DFT results

| Compound | Space group | Functional | Volume [Å3/atom] | experiment |
|---|---|---|---|---|
| orthorhombic Ba₂Au₄Ge₅ | Fmmm | r²SCAN | 23 | - |
| tetragonal Ti₂SiSb₃ | P4̄m2 | r²SCAN | 20 | - |
| cubic Ba₂BiTeO₆ | Fm3̄m | r²SCAN | 16 | - |
| tetragonal La₂Rh₄CuGa₃ | P4̄m2 | r²SCAN | 19 | - |
| orthorhombic Rb₂ZnSn | Cmcm | r²SCAN | 40 | - |
| rhombohedral CaLaPt₁₀Sb₂ | R3̄ | r²SCAN | 19 | - |
| orthorhombic Y₃Mg₄Pd₄ | Immm | r²SCAN | 21 | - |
| orthorhombic La₁₂Pd₅In | Immm | r²SCAN | 31 | - |
| orthorhombic Ni₁₄PdCu | Amm2 | r²SCAN | 11 | - |
| monoclinic Ga₂TiI₈ | C2/m | r²SCAN+U+rVV10 | 39 | - |
| hexagonal Ca₄Au₉Al₁₃ | P6̄m2 | r²SCAN | 19 | - |
| orthorhombic Ba₂CdAsP | Cmc2₁ | r²SCAN+rVV10 | 31 | - |
| HgAlSe2 | I4/mcm | r²SCAN+rVV10 | 25 | - |
| hexagonal Zr₃NiRhAuAl₃ | P6̄ | r²SCAN | 17 | - |
| CsCoCrF6 | C2/m | r²SCAN+U | 16 | - |
| tetragonal LaNi₂SnGe | P4/nmm | r²SCAN | 19 | - |
| orthorhombic Cs₄Au₂BiSb | Amm2 | r²SCAN+rVV10 | 42 | - |
| BaFe2Se3 | Pmc21 | r²SCAN+rVV10 | 25 | BaFe2Se3 (Pnma): volume 25.21 Å³/atom (300 K, diffraction) |
| monoclinic Sr₂In₃Sn | Cm | r²SCAN | 30 | - |
| monoclinic HfZn₂Ga₅ | C2/m | r²SCAN | 17 | - |
| NiGaAtO6 | P-31c | r²SCAN+U | 11 | - |
| monoclinic Cs₂FeCl₅ | P2₁/c | r²SCAN+U+rVV10 | 34 | - |
| tetragonal Fe₂Ir₉Zn | P4/mmm | r²SCAN | 14 | - |
| tetragonal CaSc₃Se₄ | P4/mmm | r²SCAN | 22 | - |
| triclinic In₂Bi₃ | P1 | r²SCAN+rVV10 | 31 | - |
| tetragonal Sr₅Mg₄Zn | P4/mmm | r²SCAN | 35 | - |
| rhombohedral Hg₃(BO₃)₂ | R3̄c | r²SCAN+rVV10 | 13 | volume 13.55 Å³/atom (293 K, diffraction) |
| monoclinic Rb₂Sm₂ZrSe₆ | C2/m | r²SCAN+rVV10 | 32 | - |
| trigonal Rb₃Br₂Cl | P3̄m1 | r²SCAN+rVV10 | 38 | - |
| monoclinic K₂CeAg₂Se₄ | C2/m | r²SCAN+rVV10 | 27 | - |
| tetragonal NiPd₃Zn₄ | I4/mmm | r²SCAN | 13 | - |
| triclinic Ag₄Zn₃Al₂ | P1̄ | r²SCAN | 16 | - |